BaZrN₂ (P4/nmm, no. 129) / QSGW with the vertex / vertex-corrected QSGW band gap 2.56 eV / vertex-corrected QSGW direct band gap 2.63 eV; vs experimental value: band gap 1.97 eV (polycrystal, optical absorption edge), smallest direct gap 1.99 eV (298 K, diffuse reflectance)
Cd₂SnSiP₄ (I4̄, no. 82) / QSGW with the vertex / vertex-corrected QSGW band gap 1.98 eV / vertex-corrected QSGW direct band gap 1.98 eV
Sc₄Al₄O₁₁ (P1, no. 1) / QSGW with the vertex / vertex-corrected QSGW band gap 3.59 eV / vertex-corrected QSGW direct band gap 3.71 eV
Li₂ZrTeO₆ (R3, no. 146) / QSGW with the vertex / vertex-corrected QSGW band gap 6.31 eV / vertex-corrected QSGW direct band gap 6.66 eV; vs experimental value: band gap 4.06 eV
ZrSe3 (P21/m) / QSGW with the vertex / vertex-corrected QSGW band gap 1.37 eV / vertex-corrected QSGW direct band gap 1.59 eV; vs experimental value: optical gap 1.1 eV (for indirect transitions, at room temperature, from a Tauc plot of absorption, on a single crystal)
FeSi-type RuGe / QSGW with the vertex / vertex-corrected QSGW band gap 0.23 eV / vertex-corrected QSGW direct band gap 0.35 eV; vs experimental value: band gap 0.15 eV (B20 cubic, ceramic, electrical resistivity)
K₂As₂P (Fmmm, no. 69) / QSGW with the vertex / vertex-corrected QSGW band gap 1.73 eV / vertex-corrected QSGW direct band gap 1.73 eV
In₂GeSe (I4̄2d, no. 122) / QSGW with the vertex / vertex-corrected QSGW band gap 0.54 eV / vertex-corrected QSGW direct band gap 0.54 eV
chalcopyrite BeSnP₂ / QSGW with the vertex / vertex-corrected QSGW band gap 1.88 eV / vertex-corrected QSGW direct band gap 1.98 eV